DFT results

CdAuNb4 [Cmmm] by r2SCAN → B0 160 GPa
CoHf6Sb2 [P-62m] by r2SCAN → B0 134 GPa
Sn2Th [Cmcm] by r2SCAN → B0 76 GPa
NiCSe [P213], non-spin-polarized by PBE → B0 150 GPa
Ge [P43212] by r2SCAN → B0 63 GPa [experimental value: bulk modulus 76 GPa (Ge-III, st12, pressure derivative fixed at 5, compression)]
Zn2Li4GeSi [P-6m2] by r2SCAN → B0 48 GPa
HfBe2 [P6/mmm] by r2SCAN → B0 131 GPa
NiCuZn2 [Fm-3m] by r2SCAN → B0 153 GPa
CsTi3Bi5 [P6/mmm] by r2SCAN+rVV10 → B0 32 GPa
AgSnSbTe3 [Imm2] by r2SCAN+rVV10 → B0 51 GPa
α-SnO [P4/nmm] by r2SCAN+rVV10 → B0 46 GPa [experimental value: bulk modulus 35 GPa (powder, energy-dispersive X-ray diffraction under pressure)]
IrOsB2 [P-6m2] by r2SCAN → B0 351 GPa
VNaSi2O6 pyroxene by r2SCAN+rVV10 → B0 126 GPa [experimental value: bulk modulus 114.7 GPa (single crystal, single-crystal XRD in diamond-anvil cell to 11 GPa)]
IrV3Zr2 [P63/mmc] by r2SCAN → B0 185 GPa
C15 HfZn2 [Fd-3m] by PBE → B0 111 GPa
Heusler Ga2CoMn by r2SCAN → B0 140 GPa